Calculated properties

With r2SCAN, we obtain for PbSi5 in Fmm2 (-3% uniaxial strain along [100]) a distance from silicon to the furthest atom in its first coordination sphere of 2.616 Å and an average transverse strain of 0.895 %.

With r2SCAN, we obtain for rhombohedral AgPd2RhMg4 in R-3m, no. 166 (+1% biaxial strain in the (0001) plane) a N(E) within ~0.2 eV of EF of 0.405 states/eV per atom, an E_strain of 2.009 meV atom⁻¹ and an average of the two in-plane principal stresses (tension taken as positive) of 2.043 GPa.

With PBEsol+DMFT, we obtain for tetragonal Sn2Co4CuMn in P4/mmm, no. 123 a highest long-lived on-site d-electron moment in the paramagnetic (PM) phase of 3.295 Bohr magnetons and a largest unscreened (instantaneous) d-shell local moment of 3.496 Bohr magnetons.

With r2SCAN-L, we obtain for MnFe5CoNi in Immm a net spin moment of 2.14 μB per atom.

Calculations on CdCu2I4 in I-42m with MS0 yield a hole conductivity effective mass (directional harmonic mean) of 0.658 m0.

With HSE06, we obtain for monoclinic PbNa2Br4 in C2/m, no. 12 a volume per atom of 33.7 Å³ per atom.

Calculations on orthorhombic SnZnAsP in I212121, no. 24 with HSE06 yield a computed electronic band gap of 1.18 eV.

With PBEsol, we obtain for cubic BiCrO3 in Pm-3m, no. 221 (remark: not the ground state) a N(E) within ~0.2 eV of EF of 0.202 states/eV per atom, a near-EF spin polarization of 63.79 %, a VRH shear modulus G of 86.11 GPa, an aggregate Young's modulus Y (VRH) of 226.5 GPa, a c11 of 371.3 GPa and a c12 of 120.5 GPa.

Calculations on orthorhombic Pu in Fddd, no. 70 with PBEsol (remark: without LO-TO splitting) yield a maximum zone-center phonon frequency (no LO-TO splitting) of 209 cm⁻¹.

Calculations on monoclinic Ga2HfF8 in C2/m, no. 12 with HSE06 yield a heat of formation of -3.11 eV atom⁻¹.

With HSE06, we obtain for In2ScAlO6 in C2/m a crystallographic density Dx of 6.008 g/cm^3, an average nearest-neighbor distance ⟨dNN⟩ of 1.958 Å, a unit cell dimension a of 9.264 Å, a unit cell dimension b of 5.454 Å, a c of 5.163 Å and a β (conventional cell) of 122.6 degrees.

With HISS, we obtain for tetragonal Na2I3BrF2 in I4mm, no. 107 a computed electronic band gap of 2.50 eV.

Calculations on orthorhombic SnCu2Cs2Te4 in C222, no. 21 with HSE06 yield a volume per atom of 34.9 Å³ per atom.

With r2SCAN+rVV10, we obtain for GeBi2Te4 in R-3m a CBM effective mass of 0.12 m0.

Calculations on Ta3VCo2 in Fmm2 (+1.5% uniaxial strain along [001], other dimensions held) with r2SCAN yield a N(E) within ~0.2 eV of EF of 0.916 states/eV per atom, an E_strain of 3.479 meV atom⁻¹ and a uniaxial stress (+ tensile, − compressive) of 4.922 GPa.

Calculations on CaNiN in P42/mmc with PET-OMat-S (machine-learned potential) yield a volume per atom of 14.9 Å³ per atom. In experiments on it, the volume is 14.98 Å³/atom (diffraction).

Calculations on CoPd4Ni2Ag in P4mm with EAM (force field) yield a bulk modulus K of 160 GPa.

Calculations on monoclinic CoCa3C4 in C2/m, no. 12 with r2SCAN yield a heat of formation of -0.20 eV atom⁻¹.

With MACE-MPA-0 (machine-learned potential), we obtain for trigonal Ti2WTa3C6 in P-3m1, no. 164 a heat of formation of -0.63 eV atom⁻¹.

With PBEsol, we obtain for tetragonal Zn2Ir2TiScMg2 in P-4m2, no. 115 (on the lattice of Mg2TiVIr2Zn2) a N(E) within ~0.2 eV of EF of 0.608 states/eV per atom, a VRH shear modulus G of 59.63 GPa, an aggregate Young's modulus Y (VRH) of 160.6 GPa, a c11 of 287.7 GPa, a c12 of 79.43 GPa and a c13 of 156.1 GPa.

With PBEsol, we obtain for Al4RuCo4Ni in P4/mmm a N(E) within ~0.2 eV of EF of 0.752 states/eV per atom, a near-EF spin polarization of -37.45 % and a highest spin magnetic moment among all atomic sites of 0.938 Bohr magnetons.

Calculations on tetragonal Zn3SeTe2 in I-4m2, no. 119 with r2SCAN yield a computed electronic band gap of 1.64 eV.

Calculations on tetragonal PtCo3Y4 in P4/mmm, no. 123 with HSE06 yield a N(E) within ~0.2 eV of EF of 0.354 states/eV per atom, a near-EF spin polarization of 23.48 % and a highest spin magnetic moment among all atomic sites of 1.678 Bohr magnetons.

Calculations on trigonal PbFe2Ba3O9 in P-3m1, no. 164 with PET-OMat-S (machine-learned potential) yield a volume per atom of 14.1 Å³ per atom.

Calculations on ScTaCo in P4/nbm with MACE-MPA-0 (machine-learned potential) yield a bulk modulus K of 128 GPa.

With MN15-L, we obtain for monoclinic NiPd2Fe in P2/m, no. 10 (at 8 GPa) a N(E) within ~0.2 eV of EF of 0.752 states/eV per atom, a mean magnitude of the group velocity on the Fermi surface of 3.785 10⁵ m/s, a near-EF spin polarization of -68.00 % and a highest spin magnetic moment among all atomic sites of 3.398 Bohr magnetons.

Calculations on tetragonal Tl2SCl4Br2 in I4/mmm, no. 139 (on the lattice of Cs2SCl4Br2) with r2SCAN yield a hole conductivity effective mass (directional harmonic mean) of 1.833 m0.

With HSE06, we obtain for tetragonal Pd2FeTi in I4/mmm, no. 139 a volume per atom of 14.6 Å³ per atom.

With LDA, we obtain for orthorhombic Al3Au2PtZr2Hf in Amm2, no. 38 a N(E) within ~0.2 eV of EF of 0.383 states/eV per atom.

With r2SCAN+D4, we obtain for hexagonal BiNaK2 in P63/mmc, no. 194 a volume per atom of 39.2 Å³ per atom.

With LDA, we obtain for cubic perovskite TaNaO3 a Poisson's ratio from the Hill-averaged bulk and shear moduli of 0.268, a speed of sound (longitudinal, polycrystalline) of 7.392 km/s, a polycrystalline shear wave velocity of 4.165 km/s and a θD from the mean sound velocity of 604.7 K.

Calculations on Y2AsSb in P3m1 with r2SCAN yield a crystallographic density Dx of 5.621 g/cm^3 and an average nearest-neighbor distance ⟨dNN⟩ of 2.998 Å.